Calculated properties

Crystal	Symmetry	Case	Functional	Remark	Result	experiment
rocksalt tin monoselenide (110) surface	-	8.4-Å-thick slab	DFT-PBE	-	ionization potential 4.49 eV	SnSe (orthorhombic (GeS-type, Pnma)): ionisation energy 4.92 eV ((100) face, XPS secondary cut-off)
Ga₂AlAs₂Sb (010) surface	Cm, No. 8	6.3-Å-thick slab	DFT-PBE	-	electron affinity 4.73 eV	-
AgCu₅Sn₂	Pmm2, No. 25	In substitutional on Ag, sublattice concentration 1/4	DFT-r2SCAN	-	lattice constant a 4.280 Å; lattice constant b 5.833 Å; lattice constant c 4.867 Å; mean distance from the doped site to its 12 nearest neighbours 2.920 Å; change in volume per atom 1.845 %	-
CaMgCl₄	C2/m, No. 12	-	PBE+D3(BJ)	-	density 2.296 g/cm³; mean distance to the nearest neighbour 2.552 Å; mean distance from Mg to its 6 nearest neighbours 2.541 Å; mean distance from Ca to its 6 nearest neighbours 2.713 Å	-
rock-salt NaBr	Fm-3m	Te substituting for Br, 1 in 16	DFT-PBE	-	net spin moment of the cell 1 μB; largest spin moment on one atom 0.500 μB	-
B3NP2	Imm2	-	DFT-r2SCAN	-	volume 9.6 Å³/atom	-
LaPd2Ge2	I4/mmm	Sr substituting for La, 1 in 5	DFT-PBE	-	substitution energy 0.81 eV	-
In2Ga2BAlAs6	Cm	-	PET-MAD-S 1.6 (machine-learned potential)	-	formation energy -0.28 eV/atom	-
C15 CaPt2	Fd-3m	Zn substituting for Pt, 1 in 16	DFT-r2SCAN	-	density of states within about 0.4 eV of the Fermi level 0.524 states/eV per atom	-
Ga5AlP2As4	R3	-	DFT-PBEsol	-	lattice constant a 6.822 Å; lattice constant c 19.48 Å	-
TaW	-	(100)-oriented film, ≈10 Å thick, Ta → Mo substitution at the outermost Ta sites	DFT-PBEsol	-	work function 4.11 eV	-
4H-SnS2	P63mc	sheet, 2 layers	PBE0@PBE	-	computed band gap 2.93 eV	bulk SnS2 (4-layer polytype, P63mc): band gap 2.22 eV (optical absorption)
CaPtO₃	Cmcm, No. 63	neutral Ca antisite on the Pt site, 30 atoms per supercell	DFT-PBE	-	mean outward shift of the defect site's first shell of neighbours 0.177 Å; largest shift of a host atom 0.202 Å	-
Bi₂Sb₂STeSe₄	Pm, No. 6	atomically thin sheet, 2 layers thick	HSE06@PBE	-	computed smallest direct gap 0.713 eV	-
double perovskite tricalcium tungstate	-	Cl substitutional on O (site 3 of 3), with 8.33% chlorine	DFT (LDA)	-	net spin moment of the cell 0.949 μB; largest spin moment on one atom 0.509 μB	-
Y4HfTi2SnO14	C2/m	-	DFT-r2SCAN	doubtful	hole mass (harmonic mean over directions) 1.162 m_e	-
Bi2Sb2S3TeSe2	Pm	-	rev-vdW-DF2	-	formation energy -0.35 eV/atom	-
Na₂TaNbO₆ (112̄0) surface	R3̄, No. 148	11.1-Å-thick slab	DFT-PBE	-	mean distance to the nearest neighbour 1.978 Å; distance between the film's outermost nuclei 10.49 Å; shortest distance between two atoms 1.794 Å	-
Ta3NbO10	Pm	neutral O vacancy (site 8 of 10), 28-atom cell	HSE06@PBE	-	computed widest gap near the Fermi level 2.592 eV; computed gap between filled and empty levels 1.182 eV	-
Ge5Si9	R3m	Bi substituting for Ge (site 3 of 5), 20% Bi	SCAN	doubtful	net spin moment of the cell 0.489 μB; largest spin moment on one atom 0.101 μB	-
HfSSe	P3̄m1, No. 164	atomically thin sheet, 4 layers thick	HSE03	-	computed band gap 1.11 eV	-
zincblende aluminium phosphide	F4̄3m, No. 216	-	PET-OMat-S (machine-learned potential)	-	volume 20.9 Å³/atom	-
ZrIrNi₂Si₄	Pm, No. 6	-	SCAN	-	computed band gap 0.00 eV	-
TiAlN₂	P3m1, No. 156	-	DFT-PBEsol	-	lattice constant a 3.156 Å; lattice constant c 5.225 Å; density 3.790 g/cm³; mean distance to the nearest neighbour 1.920 Å; shortest distance between two atoms 1.904 Å	-